How well do first-principles methods describe LiUF5 (I41/a)?

Volume
- calculated, r2SCAN+U: 12.85 Å³/atom
- calculated, r2SCAN+rVV10: 12.64 Å³/atom
- lab: 12.95 Å³/atom (diffraction)
- lab: 12.83 Å³/atom (100 K, diffraction)